orthorhombic CoB (space group Pnma, no. 62), +2.4% axial strain along [010] at fixed cross-section by GGA-PBE (remark: doubtful) → near-Fermi-level density of states (DOS, window half-width ≈ 0.2 eV) 0.204 states/eV per atom
PtSe<sub>2</sub>, sheet by HSE → computed E<sub>g</sub> 1.94 eV
rocksalt PbTe by GGA-PBE → average volume per atom 35.4 Å³ per atom; vs experiment: volume = 33.73 Å³/atom (diffraction)
BaN2 (space group I4/mmm) by GGA-PBEsol → average volume per atom 17.7 Å³ per atom; vs experiment: BaN2 (C2/c): volume = 18.37 Å³/atom (295 K, diffraction)
vacancy-ordered double perovskite Cs2SnCl6 (space group Fm-3m) by LDA (remark: doubtful) → m<sub>h</sub>* (harmonic average over directions) 1.315 m_e
monoclinic Sb<sub>4</sub>GaVO<sub>10</sub> (space group Cm, no. 8), biaxially strained by -1.6% in the (001) plane by PET-OMat-S (machine-learned potential) → E<sub>strained</sub> − E<sub>unstrained</sub> 2.641 meV per atom, mean in-plane stress (negative in compression) -1.771 GPa
monoclinic Au<sub>2</sub>AsPO<sub>8</sub> (space group C2, no. 5), biaxially strained by +1% in the (001) plane by SevenNet-l3i5 (machine-learned potential) → average volume per atom 16.1 Å³ per atom
hexagonal TiS<sub>2</sub> (space group P6<sub>3</sub>/mmc, no. 194), -1.5% axial strain along [0001] at fixed cross-section by rVV10 → mean distance to the closest neighbouring atom 2.461 Å, min. Ti–1NN distance 2.461 Å, maximum first-shell Ti–neighbour separation r<sub>max</sub> 2.461 Å
cubic CoFe<sub>3</sub> (space group Pm-3m, no. 221), at the lattice parameters of Fe<sub>3</sub>Pt by GGA-PBEsol (remark: doubtful: the cells may be in different spin or electronic states, so their differences needn't come from the stated change) → (ρλ)_avg over directions 7.265 10⁻¹⁶ Ω m²
hexagonal NaSb<sub>3</sub>O<sub>9</sub> (space group P6/mmm, no. 191), biaxially strained by +1% in the (0001) plane by GGA-PBE → average volume per atom 15.2 Å³ per atom
SnSiGe2 (space group I-42d) by GGA-PBEsol → average electron effective mass 0.12 m_e
orthorhombic SnAu<sub>2</sub>CO (space group Amm2, no. 38) by GGA-PBEsol → computed E<sub>g</sub> 0.00 eV
trigonal Zn<sub>2</sub>MgS<sub>3</sub> (space group P3m1, no. 156) by HSE06@PBE → computed minimum vertical band gap 3.669 eV
orthorhombic NbTaO<sub>5</sub> (space group Pmm2, no. 25), biaxially strained by +1% in the (100) plane by GGA-PBE → computed minimum vertical band gap 2.547 eV
Ce2NiSi3 (space group P-6m2), +1.5% uniaxial strain along [11-20] by GGA-PBEsol → average volume per atom 18.6 Å³ per atom
trigonal Ga<sub>3</sub>In<sub>5</sub>Se<sub>6</sub>S<sub>2</sub> (space group P3m1, no. 156), +1.6% axial strain along [0001] at fixed cross-section by PBE+D3(BJ) → mean distance to the closest neighbouring atom 2.558 Å, min. Ga–1NN distance 2.457 Å, maximum first-shell Ga–neighbour separation r<sub>max</sub> 2.630 Å